Calculated properties

crystal & symmetry & functional & volume per atom [Å³/atom] & experiment \\
\hline
Rb7InBr4F4 & R3m & r2SCAN & 30.5 & - \\
SiO2 & C2/m & r2SCAN & 14.3 & SiO2 (P3121): volume = 12.56 Å³/atom (diffraction) \\